When Ca3SeC3 (space group Cmmm) (+1% uniaxial strain along [010]) is calculated with PBEsol (remark: without LO-TO splitting), the highest-frequency Γ mode without LO–TO splitting is 1662 1/cm.

We ran PET-MAD-S 1.6 (machine-learned potential) on rhombohedral SrIn2PbCl6 (space group R3) (remark: without LO-TO splitting) and found that its highest-frequency Γ mode without LO–TO splitting is 241 1/cm.

When rhombohedral MgS (magnesium sulphide) (space group R3m) is calculated with PBEsol (remark: without LO-TO splitting), the highest-frequency Γ mode without LO–TO splitting is 371 1/cm. When MgS (Fm-3m) is measured, the highest zone-centre phonon is 240 cm⁻¹ (infrared spectroscopy).

When rhombohedral ordered PbS0.2Se0.2Te0.6 (space group R3m) is calculated with PBEsol (remark: without LO-TO splitting), the highest-frequency Γ mode without LO–TO splitting is 209 1/cm.

When ScGa2AlN4 (space group I-4) is calculated with PBEsol (remark: without LO-TO splitting), the highest-frequency Γ mode without LO–TO splitting is 659 1/cm.

We ran PBEsol on cubic SrAlF6 (space group Fm-3m) (remark: without LO-TO splitting) and found that its highest-frequency Γ mode without LO–TO splitting is 576 1/cm.

When tetragonal Ta4CoSi (space group I422) (-0.8% uniaxial strain along [110]) is calculated with PET-OMat-S (machine-learned potential) (remark: without LO-TO splitting), the highest-frequency Γ mode without LO–TO splitting is 413 1/cm.

When YAlPAs (space group Cc) is calculated with PBEsol (remark: without LO-TO splitting), the highest-frequency Γ mode without LO–TO splitting is 402 1/cm.

We ran PET-OMat-S (machine-learned potential) on tetragonal ordered Cd0.2Hg0.4Zn0.4Se (space group I-4m2) (-2% biaxial strain in the (001) plane) (remark: without LO-TO splitting) and found that its highest-frequency Γ mode without LO–TO splitting is 208 1/cm.

We ran PET-OMat-S (machine-learned potential) on tetragonal Ag2ZnGeTe4 (space group I-4) (remark: without LO-TO splitting) and found that its highest-frequency Γ mode without LO–TO splitting is 202 1/cm.

When trigonal Al5InAs6 (space group P-31m) (-3% uniaxial strain along [1-100]) is calculated with PBEsol (remark: without LO-TO splitting), the highest-frequency Γ mode without LO–TO splitting is 313 1/cm.

We ran MACE-MPA-0 (machine-learned potential) on NiCr2SnO6 (space group R3) (remark: without LO-TO splitting) and found that its highest-frequency Γ mode without LO–TO splitting is 679 1/cm.

We ran MACE-MPA-0 (machine-learned potential) on tetragonal PbGeTe4 (space group I422) (-0.5% biaxial strain in the (001) plane) (remark: without LO-TO splitting) and found that its highest-frequency Γ mode without LO–TO splitting is 142 1/cm.

We ran r²SCAN on monoclinic Sc2TiNbO7 (space group Cm) (remark: without LO-TO splitting) and found that its highest-frequency Γ mode without LO–TO splitting is 802 1/cm.

When Al2NP (space group P3m1) is calculated with PBEsol (remark: without LO-TO splitting), the highest-frequency Γ mode without LO–TO splitting is 642 1/cm.

When Sc2HfN2 (space group Immm) is calculated with PBEsol (remark: without LO-TO splitting), the highest-frequency Γ mode without LO–TO splitting is 546 1/cm.

When tetragonal TiRh3In2 (space group P4/mmm) is calculated with PBEsol (remark: without LO-TO splitting), the highest-frequency Γ mode without LO–TO splitting is 267 1/cm.

We ran r²SCAN on rhombohedral Sc2GaP (space group R-3m) (remark: without LO-TO splitting) and found that its highest-frequency Γ mode without LO–TO splitting is 336 1/cm.

We ran PBEsol on tetragonal Ti8Mo2NiPt (space group I4/mmm) (-0.75% biaxial strain in the (100) plane) (remark: without LO-TO splitting) and found that its highest-frequency Γ mode without LO–TO splitting is 297 1/cm.

When tetragonal Ba2Sn (space group I4/mmm) is calculated with vdW-DF2 (remark: without LO-TO splitting), the highest-frequency Γ mode without LO–TO splitting is 82 1/cm.

When tetragonal MgZr3 (space group I4/mmm) (+0.75% biaxial strain in the (001) plane) is calculated with r²SCAN (remark: without LO-TO splitting), the highest-frequency Γ mode without LO–TO splitting is 263 1/cm.

We ran PBEsol on tetragonal RbKMgH4 (space group I4mm) (remark: without LO-TO splitting) and found that its highest-frequency Γ mode without LO–TO splitting is 1120 1/cm.

We ran r²SCAN on orthorhombic Rb2Ag2HfS4 (space group C222) (remark: without LO-TO splitting) and found that its highest-frequency Γ mode without LO–TO splitting is 368 1/cm.

When tetragonal Nb4Mn (space group I4/m) (+3% biaxial strain in the (001) plane) is calculated with PET-MAD-S 1.6 (machine-learned potential) (remark: without LO-TO splitting), the highest-frequency Γ mode without LO–TO splitting is 231 1/cm.

When hexagonal TiIrGe (space group P-6m2) is calculated with PBEsol (remark: without LO-TO splitting), the highest-frequency Γ mode without LO–TO splitting is 265 1/cm.

We ran r2SCAN+D3(BJ) on tetragonal Ba2Sc2O5 (space group P4/mmm) (remark: without LO-TO splitting) and found that its highest-frequency Γ mode without LO–TO splitting is 749 1/cm.

When trigonal ordered In1.5Ga0.5BP3 (space group P3m1) is calculated with PBEsol (remark: without LO-TO splitting), the highest-frequency Γ mode without LO–TO splitting is 734 1/cm.

We ran PBEsol on tetragonal NbRhIr2 (space group P4/mmm) (remark: without LO-TO splitting) and found that its highest-frequency Γ mode without LO–TO splitting is 206 1/cm.

We ran MACE-MPA-0 (machine-learned potential) on BaSrO4 (space group Cmmm) (remark: without LO-TO splitting) and found that its highest-frequency Γ mode without LO–TO splitting is 915 1/cm.

When tetragonal CaGa3Al (space group I4mm) (at 4 GPa) is calculated with PBEsol (remark: without LO-TO splitting), the highest-frequency Γ mode without LO–TO splitting is 384 1/cm.

When CsNaLiP (space group R3m) is calculated with PET-OMAD-S+D3(BJ) (machine-learned potential) (remark: without LO-TO splitting), the highest-frequency Γ mode without LO–TO splitting is 357 1/cm.

When rhombohedral InB4P3As2 (space group R3m) (at 1.5 GPa) is calculated with SevenNet-0 (machine-learned potential) (remark: without LO-TO splitting), the highest-frequency Γ mode without LO–TO splitting is 766 1/cm.